Computed values

LDA gives Al3PAs2 (P3m1) ((0001) biaxial strain ε = +1.2% (a {111} plane of the underlying cubic structure)) a theoretical widest gap near the Fermi level of 1.303 eV and a theoretical gap between filled and empty levels of 1.303 eV.

HSE06 gives a Li_Zn center in K4ZnAsP (R3m) (1 of 4 replaced) a theoretical widest gap near the Fermi level of 0.966 eV, a theoretical gap between filled and empty levels of 0.479 eV and a largest spin moment on one atom of 0.219 μB.

PBE predicts that a Cl_S center in CuGaSSe (Cc) (in-plane biaxial strain of +0.75%, (001)-oriented ({001} in the tetragonal setting), 1 of 8 sites doped) has a theoretical widest gap near the Fermi level of 0.235 eV and a theoretical gap between filled and empty levels of 0.000 eV. When undoped CuGaSSe (I-42d) is measured, the optical gap is 1.92 eV (absorption).

r2SCAN gives thortveitite-type Sc2Si2O7 a theoretical widest gap near the Fermi level of 4.874 eV and a theoretical gap between filled and empty levels of 4.874 eV.

PBE predicts that a neutral H interstitial in Ge3Si3N8 (P-6) (28-atom cell) has a theoretical widest gap near the Fermi level of 3.105 eV and a theoretical gap between filled and empty levels of 0.000 eV.

HSE06@PBE gives a Cs_Ag center in NaCl-type AgCl (1 of 16 replaced) a theoretical widest gap near the Fermi level of 2.316 eV and a theoretical gap between filled and empty levels of 2.316 eV. Measurements on undoped AgCl (rock-salt, Fm-3m) find a band gap of 3.2 eV (300 K, indirect).

PBE0 gives a neutral Va_As center in SrMg2As2 (P-3m1) (biaxially strained by -3% in the (0001) plane (ordered-cell indices), supercell of 30 atoms) (remark: doubtful: the moment doesn't fit the electron count, so bands are partly filled on this k-mesh) a theoretical widest gap near the Fermi level of 1.635 eV, a theoretical gap between filled and empty levels of 0.000 eV, a net spin moment of the cell of 0.509 μB and a largest spin moment on one atom of 0.018 μB.

HSE06 gives a Pb_In center in YScInN3 (P3m1) (1 of 4 replaced) (remark: doubtful: the run may have ended in a false, metastable or unconverged electronic or spin state) a theoretical widest gap near the Fermi level of 1.253 eV, a theoretical gap between filled and empty levels of 0.000 eV, a net spin moment of the cell of 0.000 μB and a largest spin moment on one atom of 0.000 μB.

PBE gives a neutral Va_Ca center in cubic CaF2 (24 atoms per supercell) a theoretical widest gap near the Fermi level of 7.302 eV and a theoretical gap between filled and empty levels of 0.000 eV. In the lab, undoped CaF2 (Fm-3m) shows a band gap of 11.92 eV.

HSE06@PBE gives a Se_S center (next to 3 Hf) in HfZrS4 (P-3m1) (1 of 16 replaced) a theoretical widest gap near the Fermi level of 1.804 eV and a theoretical gap between filled and empty levels of 1.804 eV.

LDA predicts that an I_Te center in PbSnSTe (R3m) (1 of 7 replaced) has a theoretical widest gap near the Fermi level of 0.220 eV and a theoretical gap between filled and empty levels of 0.000 eV.

HSE03 predicts that Al substituting for In in Sc4InN5 (I4/m) (1 in 4) has a theoretical widest gap near the Fermi level of 1.639 eV and a theoretical gap between filled and empty levels of 1.639 eV.

revPBE+D3(BJ) gives a neutral Va_Te center in TeSe5 (P1) (30 atoms per supercell) a theoretical widest gap near the Fermi level of 0.503 eV and a theoretical gap between filled and empty levels of 0.079 eV.

HSEsol predicts that LiAgO (P-42m) has a theoretical widest gap near the Fermi level of 1.915 eV and a theoretical gap between filled and empty levels of 1.915 eV.

PBE predicts that KAg2PS4 (I-42m) has a theoretical widest gap near the Fermi level of 1.191 eV and a theoretical gap between filled and empty levels of 1.191 eV. In experiments on KAg2PS4 (I-42m), the band gap is 2.92 eV (powder, optical absorption edge).

PBE gives a neutral Va_B center (site 1 of 6) in B3N2P (Cm) (36 atoms per supercell) a theoretical widest gap near the Fermi level of 0.247 eV and a theoretical gap between filled and empty levels of 0.000 eV.